VASP (PBEsol with hybrid band edges) gives Ga-doped Ge with a doping level of 10^15.2 cm⁻³ and a growth temperature of 900 °C a log10 of the hole concentration in cm⁻³ of 15.20, an acceptor level above the valence band maximum of 0.00817 eV, a decimal logarithm of the solubility in atoms per cubic centimetre of 20.67 and a supersaturation expressed as a chemical potential difference of -1.89 eV. Quantum ESPRESSO (PBE, equivalent core) gives HO–Si–CH2–Si–F dimers at +1.5% strain an oxygen 1s binding-energy shift ΔE<sub>B</sub> of -0.49 eV and a Si 2p binding energy shift of the right atom of 1.38 eV. DFT-r2SCAN gives orthorhombic NiZnP (space group Pnma) a mass density of 6.63 g/cm3, a ΔE vs. competing phases of 106 meV per atom, an E<sub>coh</sub> of 3.45 eV/atom and a density of states at the Fermi level of 0.41 per eV per atom. DFT-PBE gives the (0001) face of trigonal CeZrRe<sub>4</sub> (space group P-3m1) a work function Φ of 2.53 eV. r2SCAN+U predicts that Sr2NiCoO6 (space group P-3m1) has a net magnetic moment μ of 0.00 μB/atom. DFT-PBE gives NaLiSe (space group P63/mmc) a formation energy per atom of -1.13 eV/atom. DFT-r2SCAN predicts that the (010) surface of CaCuAl2 (space group Cmcm) has a molecular N<sub>2</sub> adsorption energy (DFT, r2SCAN) of -0.71 eV. optB86b-vdW predicts that kyawthuite (BiSbO4) (space group C2/c) has a mass density of 8.28 g/cm3 and a ΔE vs. competing phases of -63 meV per atom. DFT-r2SCAN predicts that interstitial H in BC2N (space group R3m) has a H binding energy (one added atom) of -3.86 eV, a relaxation volume Ω<sub>rel</sub> of an interstitial hydrogen atom of 5.3 Å^3 and a H-induced change in net cell magnetic moment (one atom added) of 0.50 μ_B. DFT-r2SCAN gives TmVO4 (space group I41/amd) (remark: 4f levels left out) a calculated E<sub>g</sub> of 3.32 eV. When it is measured, the band gap is 3.7 eV (optical measurement). DFT-PBE gives LaZrBi (space group P4/nmm) a net magnetic moment μ of 0.09 μB/atom. DFT-r2SCAN predicts that tetragonal Co<sub>7</sub>Al<sub>8</sub> (space group P4/m) has a mean atomic volume of 11.6 Å^3/atom. DFT (LDA) gives orthorhombic CoNiP (space group Pnma) a net magnetic moment μ of 0.00 μB/atom. VASP (RPBE) predicts that a slab of platinum on copper on palladium (111) subjected to −2 percent strain has a d-band center of -2.00 eV, an E<sub>exch</sub> with layer 2 (minimum) of 0.48 eV, a vertical distance of OH above the scaling line of 0.56 eV, an ORR overpotential of 0.578 V and a HER overpotential of 0.02 V. HSE06+D3 predicts that triclinic Zn<sub>2</sub>P<sub>2</sub>SeS<sub>5</sub> (space group P-1) has a mean atomic volume of 19.4 Å^3/atom. VASP (PBEsol with hybrid band edges) gives WSe<sub>2</sub>–MoSe<sub>2</sub> alloy (20% MoSe<sub>2</sub>) doped with Nb to 10^19.5 cm⁻³, grown at 900 °C, anion share 0.75 and a hydrogen partial pressure of 10^−4 bar, with a post-growth anneal at 550 °C (remark: in holes, at the solubility limit) a log10 doping limit (cm⁻³) of 20.65.